First-principles data

When a (211) slab of HgCa3Ba8Se4O24 [Pm-3m] is calculated with r²SCAN, the surface energy is 1.44 J/m2. We ran r²SCAN on Sc4CsSe6 [P2/m] and found that its shear modulus is 21 GPa and its Young's modulus is 52 GPa. When TlZn7Be6PS13 [R3] is calculated with r2SCANh, the volume is 17.8 Å³/atom. When YF3 [P-3c1] is calculated with r²SCAN, the calculated least direct gap is 8.45 eV. We ran r²SCAN on Rh2CrTe4 [C2/m] and found that its largest atomic moment is 3.55 μB, its magnetisation is 0.00 T, its size of the spin polarisation at Fermi level is 0.00 % and its lead of parallel spins over the best other order is -18 meV per magnetic atom. We ran HSE06 on LaBO3 [P21/m] and found that its calculated least direct gap is 5.40 eV. We ran HSE06 on Sn2SrBaSe4 [P2] and found that its calculated least direct gap is 2.10 eV and its calculated band gap with spin-orbit coupling is 1.97 eV. When a (100) slab of ordered In0.3Al0.7Sb [Cm] is calculated with r2SCAN+rVV10, the surface energy is 0.61 J/m2. When TcBeZn6Hg10O18 [P1] is calculated with r²SCAN, the shear modulus is 12 GPa and the Young's modulus is 32 GPa. We ran HSE06 on Mg7PbAg16Ge8Se32 [P-4] and found that its formation energy is -0.54 eV/atom. When AlSr3O4F [I4/mcm] is calculated with an estimate of Ce³⁺'s light (r2SCAN+U ΔSCF and a learned potential's force constants), the estimated Stokes shift of Ce³⁺ is 0.13 eV and the estimated width of each of Ce³⁺'s two emission bands at 300 K is 147 meV. When ordered Mg0.9375Zn0.0625S [P-42m] is calculated with r²SCAN, the density-of-states mass of the electrons is 0.28 mₑ, the density-of-states mass of the holes is 6.05 mₑ, the electrons' least distance to the next band, among the states near their edge is 0.20 eV, the electron mass in the lightest direction is 0.28 mₑ, the electron mass in the heaviest direction is 0.28 mₑ and the distance from the electrons' edge to the other spin's is 0.00 eV. We ran r²SCAN on InF [Fm-3m] and found that its formation energy is -1.61 eV/atom. We ran r2SCAN+U on NiFeAs4O8 [P-4b2] and found that its density is 4.54 g/cm³ and its energy above competing phases is 1 meV/atom. We ran r²SCAN on HfLa3N4 [R-3m] and found that its density is 8.27 g/cm³, its energy above competing phases is 75 meV/atom, its cohesive energy is 6.24 eV/atom and its states at Fermi level is 0.20 per eV per atom. When a (100) slab of ZnSiN2 [Pca21] is calculated with r²SCAN, the surface energy is 2.42 J/m2. When Ca2SnO4 [Pbam] is calculated with r²SCAN, the density is 4.79 g/cm³, the energy above competing phases is -26 meV/atom and the cohesive energy is 5.42 eV/atom. We ran r²SCAN on Nb5ZrC6 [C2/m] and found that its density is 7.55 g/cm³, its energy above competing phases is 9 meV/atom, its cohesive energy is 7.66 eV/atom and its states at Fermi level is 0.34 per eV per atom. When GaOs4Sc5 [Cmmm] is calculated with r²SCAN, the shear modulus is 71 GPa and the Young's modulus is 186 GPa. When rock-salt SrPo is calculated with HSE06, the volume is 40.2 Å³/atom. As measured, it has a volume of 39.23 Å³/atom (diffraction). We ran r²SCAN on PdMgCa [Pnma] and found that its volume is 22.4 Å³/atom. When InCrNbO7 [R-3] is calculated with r2SCAN+rVV10, the volume is 13.3 Å³/atom. When a (001) slab of TaIrSr2O6 [P21/c] is calculated with r²SCAN (remark: may be polar), the surface energy is 1.47 J/m2. We ran G0W0@r2SCAN on ScBiO4 [P-1] and found that its calculated excess of the least direct gap over the band gap by G0W0, before the exciton is 0.00 eV.